Simulation summary

crystal & symmetry & case & theory & remark & result & experiment \\
\hline
ordered Sc₀.₅Al₀.₅N & Pmc2₁, no. 26 & under uniaxial strain of +0.75% in the [010] direction & DD-r²SCANH & - & computed band gap 3.14 eV & - \\
Ge₆SSe₄Te & P3m1, no. 156 & - & r²SCAN & doubtful: it relaxed to a cell whose proportions differ from the given one's by over 8% & volume 24.0 Å³/atom & - \\
KInO₂ & P6₃/mmc, no. 194 & (11-20) plane strained biaxially by +1% & MACE-MPA-0 (machine-learned potential) & - & lowest optical phonon at the zone centre (negative if imaginary) 45.61 cm⁻¹ & - \\
CaCd₄Se₄Te & Cm, no. 8 & - & GGA-PBEsol & - & density of states within about 0.4 eV of the Fermi level 0.256 states/eV per atom; highest zone-centre vibration of the computed cell 205.6 cm⁻¹ & - \\
monoclinic HfO2 & P21/c & -3.6% uniaxial strain along [100], other dimensions held & PBE0 & - & computed smallest direct gap 6.610 eV & unstrained HfO2 (monoclinic, P21/c): smallest direct gap 5.61 eV (powder, 300 K, diffuse reflectance) \\
Ca2AuAg & P4/mmm & - & r²SCAN & - & bulk modulus 48 GPa & - \\
FeCoAl₂ & Fm-3m, no. 225 & - & HSE & - & volume 11.2 Å³/atom & - \\
ZrMo₃S₆Te₂ & P3m1, no. 156 & - & rVV10 & - & elastic constant C33 57.46 GPa; elastic constant C44 9.14 GPa; largest spin moment on one atom 0.047 μB; Poisson's ratio (Hill average) 0.291 & - \\
V3Pd6ZnCd2 & Cmmm & - & GGA-PBEsol & - & density of states within about 0.4 eV of the Fermi level 0.712 states/eV per atom; largest spin moment on one atom 0.178 μB; energy of mixing from VPd2Zn and VPd2Cd in the P4/mmm structure 11.26 meV/atom & - \\
rhombohedral Bi₂Te₃ & - & - & GFN1-xTB (tight binding) & - & volume 30.3 Å³/atom & volume 33.87 Å³/atom (diffraction) \\
Ba₂RhPd & R3m, no. 160 & under uniaxial strain of +0.75% in the [1-100] direction & HISS+SOC & - & computed band gap 0.00 eV & - \\
ordered Cs₀.₅K₀.₅SbS₀.₅Se₁.₅ & P1, no. 1 & under biaxial strain of -2.25% in the (001) plane, other dimensions fixed & CAM-B3LYP & - & computed smallest direct gap 4.845 eV & - \\